hexagonal NbHfCN [P-6m2, hexagonal], (11-20) surface, t_film = 3.7 Å | GGA-PBE (remark: doubtful: it includes the strain energy of another functional's geometry) | E_surf: 1.69 J/m^2
bct carbon [I4/mmm, tetragonal], (101) surface, film thickness: 4.3 Å, termination: H | GGA-PBE | VBM depth below vacuum: 3.62 eV
orthorhombic NbTaCN [Pmm2, orthorhombic], neutral V_N center, 32 atoms per supercell | r²SCAN | average outward breathing displacement of the defect's nearest neighbours: 0.034 angstrom | largest atomic shift in the host crystal: 0.040 angstrom
BiF5 [I4/m], neutral F vacancy (1-fold site), 24-atom cell | HSE06@PBE | calculated largest energy gap near the Fermi level: 3.441 eV | calculated E_LUMO − E_HOMO: 1.482 eV | total spin magnetic moment of the cell: 1 Bohr magnetons | maximum atom-resolved spin moment: 0.212 Bohr magnetons
A15 IrMo3, Au_Ir center, 1/8 substitution | LDA (remark: doubtful: it includes the strain energy of another functional's geometry) | energy of substitution: 1.06 eV
cubic Al4HfBa [F-43m, cubic], Ti_Hf center, 1/4 substitution | WC (remark: doubtful: it includes the strain energy of another functional's geometry) | energy of substitution: 0.24 eV
In2Bi [P63/mmc], neutral In vacancy (11-fold site), 36-atom cell | LDA | mean density of states in a window of roughly ±0.4 eV centred on E_F: 0.461 states/eV per atom
rhombohedral GeSnC2 [R3m, rhombohedral], (11-20) surface, t_film = 5.1 Å | GGA-PBEsol (remark: doubtful: it includes the strain energy of another functional's geometry) | E_surf: 1.03 J/m^2
In2AsSb [Pmn21], (100) surface, 9.1 Å film | GGA-PBE | E_surf: 0.37 J/m^2
triclinic MnSb4 [P-1, triclinic] | MACE-MPA-0 (machine-learned potential) | E_f: 0.03 eV per atom
trigonal CdZn2Hg3S3Se3 [P31m, trigonal], neutral S_Se center, vs. pure elements, 36 atoms/cell | PBE+D3(BJ) (remark: doubtful: it includes the strain energy of another functional's geometry) | defect formation energy: -0.24 eV
Sc2Te3 [R-3m], sheet, 3 layers | PBE+D3(BJ) | VBM depth below vacuum: 5.13 eV
L10 FeNi, (101) surface, t_film = 16.5 Å | CHGNet 0.3.0 (machine-learned potential) | E_surf: 1.08 J/m^2
monoclinic NbInP2Br2 [Pm, monoclinic], 2D sheet, thickness 1 layer | LDA | VBM depth below vacuum: 6.04 eV
In2B2AsP3 [Pm], Ge substituting for In (next to 1 As and 3 P), 1 in 8 | PBE+D3(BJ) | calculated E_LUMO − E_HOMO: 0.000 eV
HfSTe [P-6m2], Cl substituting for S, 1 in 8 | LDA | mean density of states in a window of roughly ±0.4 eV centred on E_F: 0.605 states/eV per atom
Bi3SbSe3Te3 [Cm] | LDA (remark: doubtful: it includes the strain energy of another functional's geometry) | E_mix (ref. Sb4Se3Te3 and Bi4Se3Te3, both C2/m): -1.119 meV/atom
tetragonal InScN2 [P4/mmm, tetragonal] | GGA-PBE | calculated largest energy gap near the Fermi level: 0.407 eV | calculated E_LUMO − E_HOMO: 0.407 eV
In6AsP2Sb3 [P31m], (10-10) surface, 6.7 Å film | MACE-MPA-0 (machine-learned potential) | E_surf: 0.36 J/m^2
tetragonal Ag4Na4SeSTe2 [I4mm, tetragonal], neutral Se_Ag center, vs. pure elements, 24 atoms/cell | r²SCAN | defect formation energy: 1.23 eV
tetragonal CuPtTeS [I-4m2, tetragonal] | r²SCAN | mean density of states in a window of roughly ±0.4 eV centred on E_F: 0.503 states/eV per atom
cubic aluminum nitride [F-43m, cubic] | HSE06@PBE | calculated VBM–CBM gap: 4.59 eV; vs experiment: band gap = 5.34 eV (zinc blende, indirect)
orthorhombic Al4NiPt2Ir [Pmm2, orthorhombic], Cd_Al center (next to 6 Al, 2 Ir and 6 Pt), with 6.25% cadmium | GGA-PBE | mean density of states in a window of roughly ±0.4 eV centred on E_F: 0.363 states/eV per atom
Ga4S3Te3 [Cm] | PBE+D3(BJ) | average distance between S and its 3 nearest neighbours: 2.504 angstrom
rhombohedral AlBAs2 [R3m, rhombohedral], (11-20) surface, t_film = 3.7 Å | revPBE+D3(BJ) | VBM depth below vacuum: 5.42 eV
Ta3V2C5 [Immm], (001) surface, 23.0 Å film | GGA-PBE | mean density of states in a window of roughly ±0.2 eV centred on E_F: 0.523 states/eV per atom
rhombohedral TaBiBa2O6 [R-3, rhombohedral], neutral V_Ta center, 40 atoms per supercell | GGA-PBE | average outward breathing displacement of the defect's nearest neighbours: 0.260 angstrom | largest atomic shift in the host crystal: 0.392 angstrom
trigonal ZnHgSSe [P3m1, trigonal], (11-20) surface, t_film = 8.0 Å | r2SCAN+D3(BJ) (remark: doubtful: it includes the strain energy of another functional's geometry) | E_surf: 0.28 J/m^2
NaCl-type sodium iodide | GGA-PBEsol | cell volume per atom: 32.7 Å³/atom; vs experiment: volume = 33.90 Å³/atom (diffraction)
D022 vanadium trialuminide, (100) surface, t_film = 3.7 Å | GGA-PBEsol | E_surf: 2.06 J/m^2
monoclinic Ga2Ni3Sb2 [C2/m, monoclinic], (110) surface, t_film = 10.9 Å | LDA | E_vac − E_F: 4.64 eV
monoclinic In4P3As [Cm, monoclinic], (010) surface, t_film = 8.4 Å | r²SCAN | mean NN distance: 2.532 angstrom | slab thickness between the outermost nuclei: 7.017 angstrom | closest atom–atom distance: 2.492 angstrom